{"formula": "NiTe (nickel(II) telluride)", "sg": "R3m", "xc": "optB86b-vdW", "density of states within about 0.2 eV of the Fermi energy [states/eV per atom]": 0.576}
{"formula": "Mo4Si10V", "sg": "I4/mmm", "case": "-0.8% uniaxial strain along [001]", "xc": "PBEsol", "density of states within about 0.4 eV of the Fermi energy [states/eV per atom]": 0.206, "strain energy [meV/atom]": 1.291, "σ (uniaxial, tension positive) [GPa]": -3.806}
{"formula": "wurtzite boron nitride", "case": "-1% biaxial strain in the (11-20) plane", "xc": "PBEsol", "strain energy [meV/atom]": 4.097, "half-trace of the in-plane stress tensor (compression negative) [GPa]": -10.82}
{"formula": "ordered W0.5Mo0.5N", "sg": "P3m1", "case": "+3% biaxial strain in the (10-10) plane", "xc": "PBE", "remark": "doubtful: the k-mesh, or the interpolation on it, may be too coarse", "avg. Fermi velocity v_F [10⁵ m/s]": 3.590}
{"formula": "CrHg2O4", "sg": "C2/c", "xc": "r²SCAN+rVV10", "ΔE_f [eV/atom]": -1.16}
{"formula": "ordered HgS0.4Se0.4Te0.2", "sg": "Imm2", "xc": "PBEsol", "cell volume per atom [Å3/atom]": 28.6}
{"formula": "Ag2Al2CoTi", "sg": "Amm2", "case": "on the lattice of TiCoPt2Al2", "xc": "r2SCAN", "density of states within about 0.2 eV of the Fermi energy [states/eV per atom]": 0.536}
{"formula": "ordered In0.25Ga0.75Se0.25S0.75", "sg": "P3m1", "case": "+1.6% biaxial strain in the (0001) plane", "xc": "GW (G0W0@PBE)", "calculated energy band gap [eV]": 1.62}
{"formula": "CuRu3", "sg": "Pmm2", "xc": "PBEsol", "ΔE_f [eV/atom]": 0.24}
{"formula": "OTi3", "sg": "P312", "case": "+2% biaxial strain in the (0001) plane, other dimensions held", "xc": "GFN1-xTB (tight binding)", "density of states within about 0.4 eV of the Fermi energy [states/eV per atom]": 2.779}
{"formula": "ordered Mg0.5Zn0.5O", "sg": "R3m", "case": "+1.2% uniaxial strain along [11-20]", "xc": "LDA", "calculated minimum direct band gap [eV]": 1.542, "observed": "Mg0.5Zn0.5O (alloy, P63mc): band gap = 4.5 eV (film)"}
{"formula": "BiCuLi2", "sg": "Fm-3m", "xc": "PET-OMat-S (machine-learned potential)", "C11 [GPa]": 25.69, "C12 [GPa]": 47.12, "C44 [GPa]": 34.24}